First-principles data

| compound | space group | case | method | remark | result | measured |
|---|---|---|---|---|---|---|
| tetragonal PdNi4Zn5 | P4/mmm, tetragonal | - | PBEsol | without LO-TO splitting | highest Γ-point phonon frequency 259 cm⁻¹ | - |
| trigonal WMo3S6Te2 | P3m1, trigonal | (0001) plane strained biaxially by -1.2% | HSE06 | - | theoretical bandgap 0.83 eV | - |
| rhombohedral Be3Zn2Se5 | R3m, rhombohedral | - | vdW-DF2 | - | direction-averaged hole mass mh (harmonic mean) 0.398 m_e | - |
| alpha-Ta2C | P-3m1 | +1.6% biaxial strain in the (11-20) plane | HSE06 | - | mean atomic volume 14.0 Å3/atom | unstrained Ta2C (P-3m1): volume = 13.77 Å³/atom (293 K, diffraction) |
| PtAuSn4 | P4/mmm | - | PET-OMat-S (machine-learned potential) | - | mean atomic volume 24.8 Å3/atom | - |
| rhombohedral InSb3Se2Te4 | R3m, rhombohedral | at the lattice parameters of BiSb3Se2Te4 | rVV10 | without LO-TO splitting | highest Γ-point phonon frequency 166 cm⁻¹ | - |
| rhombohedral ZrSe2 | R-3m, rhombohedral | - | HSE06+D3(BJ) | - | mean atomic volume 24.5 Å3/atom | - |
| orthorhombic ZnCd2STe2 | C222, orthorhombic | - | PBEsol | - | formation enthalpy -0.36 eV/atom | - |
| orthorhombic Mg2CdZnSe4 | Amm2, orthorhombic | - | r2SCAN+rVV10 | - | theoretical Eg^dir 2.094 eV | - |
| tetragonal Pt2AuCu5 | I4/mmm, tetragonal | - | PET-OMAD-S (machine-learned potential) | - | lowest ω_opt(Γ) (< 0 if imaginary) 23.87 cm⁻¹ | - |
| tetragonal Pb3SnTe4 | P4/mmm, tetragonal | - | r²SCAN | - | formation enthalpy -0.45 eV/atom | - |
| LaAlSe2 | Pmn21 | - | HSE06 | - | theoretical Eg^dir 1.959 eV | - |
| rhombohedral In5NP2As2 | R3m, rhombohedral | (0001) plane strained biaxially by -2.4% | MACE-MPA-0 (machine-learned potential) | - | lowest ω_opt(Γ) (< 0 if imaginary) 32.39 cm⁻¹ | - |
| orthorhombic MgHg3Se3Te | Pmm2, orthorhombic | - | r²SCAN | without LO-TO splitting | highest Γ-point phonon frequency 274 cm⁻¹ | - |
| thortveitite-type Sc2Ge2O7 | C2/m | +1.5% biaxial strain in the (100) plane | HSE06 | - | mean atomic volume 12.6 Å3/atom | - |
| monoclinic LaYSc2Au4Si4 | C2/m, monoclinic | - | r²SCAN | - | lowest ω_opt(Γ) (< 0 if imaginary) -104.5 cm⁻¹ | - |